First-principles data

Within PBEsol, B2NAs (No. 12) ((010) biaxial strain ε∥ = +3%, ordered-cell indexing) is found to have a unit-cell edge length a of 13.19 Å, a lattice constant b of 2.586 Å and a c of 5.507 Å. ordered Hf0.8Zr0.2C (No. 166) was studied in PBE, where its unit-cell edge length a equals 3.295 Å and its c equals 40.35 Å. Within PBE, HfSnS4 (No. 74) is found to have a unit-cell edge length a of 7.324 Å, a lattice constant b of 7.428 Å, a c of 10.62 Å, a density of 4.893 g/cm³, a mean nearest-neighbour (NN) spacing of 2.567 Å and a minimum nearest-neighbour distance of 2.551 Å. TiGeO4 (No. 65) was studied in r2SCAN, where its unit-cell edge length a equals 6.388 Å, its lattice constant b equals 6.425 Å and its c equals 2.902 Å. Zr2AlN MAX phase was studied in PBE, where its unit-cell edge length a equals 3.252 Å and its c equals 14.41 Å. In experiments on AgLi (CsCl type, Pm-3m), the density is 5.99 g/cm³. Within PBEsol, AgLi (No. 166) is found to have a unit-cell edge length a of 4.394 Å, a c of 5.387 Å, a density of 6.351 g/cm³, a mean nearest-neighbour (NN) spacing of 2.691 Å and an avg. distance from Li to its 8 NNs of 2.692 Å. Within r2SCAN, Y substituting for Mg in MgZn2O3 (Pmm2) (1 in 8) is found to have a unit-cell edge length a of 3.269 Å, a lattice constant b of 9.771 Å, a c of 4.543 Å, a ⟨d⟩ from the doped site to its 4 NNs of 2.136 Å and a ΔV_atom/V_atom of 2.459 %. A (001) film of W (about 14 Å thick) was studied in PBE, where its unit-cell edge length a equals 3.183 Å, its mean nearest-neighbour (NN) spacing equals 2.705 Å and its distance between the outermost atomic planes equals 12.40 Å. As measured, MoAl5 (P6322) has a = 4.912, c = 8.86 Å (diffraction). As measured, MoAl5 (phase not stated) has a density of 3.981 g/cm³ (X-ray). MoAl5 (No. 182) was studied in r2SCAN, where its unit-cell edge length a equals 4.870 Å, its c equals 8.825 Å, its density equals 4.231 g/cm³, its mean nearest-neighbour (NN) spacing equals 2.736 Å and its minimum nearest-neighbour distance equals 2.734 Å. Within r²SCAN+D3(BJ), TiSnS2Se2 (No. 8) is found to have a unit-cell edge length a of 13.57 Å, a lattice constant b of 3.585 Å, a c of 6.409 Å, a density of 4.682 g/cm³, a mean nearest-neighbour (NN) spacing of 2.512 Å and a ∠(a, c) of the conventional cell of 117.8 degrees. Al2NP (P3m1) was studied in PBE, where its unit-cell edge length a equals 3.489 Å and its c equals 5.793 Å. Within r2SCAN, a N-for-C substitution (NC) (site 2 of 3) in SnSi5C6 (No. 157) (substituted fraction x = 1/18) is found to have a unit-cell edge length a of 5.466 Å, a c of 5.153 Å, a ⟨d⟩ from the doped site to its 4 NNs of 1.951 Å and a ΔV_atom/V_atom of -0.215 %. Within PBEsol, In4GaP3As2 (Cm) is found to have a unit-cell edge length a of 7.196 Å, a lattice constant b of 4.155 Å and a c of 17.19 Å. Within PBE, a Fe-for-Co substitution (FeCo) (site 1 of 3) in RuCo5Al6 (No. 123) (substituted fraction x = 1/10) is found to have a unit-cell edge length a of 4.079 Å, a c of 8.633 Å, a ⟨d⟩ from the doped site to its 8 NNs of 2.473 Å and a ΔV_atom/V_atom of 0.086 %. A Ge-for-In substitution (GeIn) in ordered Sc0.5In0.5N (No. 166) (biaxial ε∥ = -2% in (0001) ({111} in cubic indices), 1/7 substitution) was studied in PBEsol, where its unit-cell edge length a equals 3.187 Å, its c equals 15.70 Å, its ⟨d⟩ from the doped site to its 6 NNs equals 2.202 Å and its ΔV_atom/V_atom equals -0.293 %. A P-for-Te substitution (PTe) (6-fold site) in tellurantimony (Sb2Te3) (substituted fraction x = 1/21) was studied in PBE+D3(BJ), where its unit-cell edge length a equals 4.237 Å, its c equals 29.96 Å, its ⟨d⟩ from the doped site to its 6 NNs equals 2.892 Å and its ΔV_atom/V_atom equals -2.308 %. Within PBEsol, WSiGe (Pmmn) is found to have a unit-cell edge length a of 3.252 Å, a lattice constant b of 8.008 Å, a c of 6.530 Å, a density of 11.12 g/cm³, a mean nearest-neighbour (NN) spacing of 2.624 Å and a minimum nearest-neighbour distance of 2.599 Å. A Zr-for-Hf substitution (ZrHf) in Hf2TiN3 (No. 139) (substituted fraction x = 1/10) was studied in PBE, where its unit-cell edge length a equals 3.157 Å, its c equals 13.43 Å, its ⟨d⟩ from the doped site to its 6 NNs equals 2.265 Å and its ΔV_atom/V_atom equals 0.296 %. An atomically thin sheet of ordered GeS0.25Te0.75 was studied in PBEsol, where its unit-cell edge length a equals 4.075 Å, its lattice constant b equals 8.348 Å, its mean nearest-neighbour (NN) spacing equals 2.603 Å, its distance between the outermost atomic planes equals 3.112 Å and its avg. distance from Te to its 3 NNs equals 2.792 Å. A Li-for-Ge substitution (LiGe) (site 1 of 2) in ScGe2SbTe5 (No. 156) (doped with 25% lithium) was studied in rVV10, where its unit-cell edge length a equals 4.247 Å, its c equals 17.33 Å, its ⟨d⟩ from the doped site to its 6 NNs equals 3.004 Å and its ΔV_atom/V_atom equals -1.482 %. When CdGeP2 (I-42d) is measured, a = 5.741, c = 10.775 Å. chalcopyrite CdGeP2 was studied in PBEsol, where its unit-cell edge length a equals 5.718 Å and its c equals 10.85 Å. Within PBEsol, CoAgCu (P3m1) (remark: not the ground state) is found to have a unit-cell edge length a of 2.639 Å, a c of 6.454 Å, a density of 9.824 g/cm³, a mean nearest-neighbour (NN) spacing of 2.531 Å and a minimum nearest-neighbour distance of 2.477 Å. Within PBE, ordered ZnS0.25Se0.25Te0.5 (No. 38) is found to have a unit-cell edge length a of 4.171 Å, a lattice constant b of 8.343 Å and a c of 11.74 Å. Within PBEsol, Y2PCl3 (No. 123) is found to have a unit-cell edge length a of 5.472 Å and a c of 5.229 Å.